When a sheet of WSnS4 (Cm) (4 layers) is calculated with r²SCAN, the calculated band gap is 0.00 eV.
We ran HSE06 on tetragonal CsHS (I4/m, tetragonal) and found that its calculated band gap is 4.61 eV.
When hexagonal AlNiYb(10-10) surface (P-62m, hexagonal) (film 5.7 angstroms in thickness) is calculated with r2SCAN+rVV10, the calculated band gap is 0.00 eV.
We ran HSE06 on tetragonal Ag₅ZrMg₄(110) surface (P4/mmm, tetragonal) (film 8.9 angstroms in thickness) and found that its calculated band gap is 0.00 eV.
We ran HSE06 on orthorhombic Si₂CSn(100) surface (Fmm2, orthorhombic) (film 12.8 angstroms in thickness) and found that its calculated band gap is 1.26 eV.
When monoclinic PtSn₂Hf₂Se₁₀ (Cm, monoclinic) is calculated with r²SCAN, the calculated band gap is 0.98 eV.
We ran r²SCAN on a (100)-oriented slab of Ru₂ZrSi₂ (~8 Å thick, indexed on the ordered crystal's axes, outermost Ru replaced by Pd) and found that its calculated band gap is 0.00 eV.
When trigonal GaIn₃As₄(11-20) surface (P3m1, trigonal) (film 8.4 angstroms in thickness) is calculated with HSE06, the calculated band gap is 1.78 eV. Experiment gives bulk In0.75Ga0.25As (alloy, F-43m) a band gap of 0.57 eV (12 K, band-to-band photoluminescence peak).
When the (10-10) surface of MgYAl (P-62m) (19.0 Å film) is calculated with HSE12s, the calculated band gap is 0.00 eV.
When orthorhombic Zn₄MgSe₄Te(100) surface (Imm2, orthorhombic) (film 8.2 angstroms in thickness) is calculated with r2SCAN+D4, the calculated band gap is 2.13 eV.
When monoclinic ZnMg₃Te₄ (Cm, monoclinic) is calculated with evGW0@r2SCAN, the calculated band gap is 3.23 eV.
We ran r²SCAN on GdRu2B2 (Fddd) and found that its calculated band gap is 0.00 eV.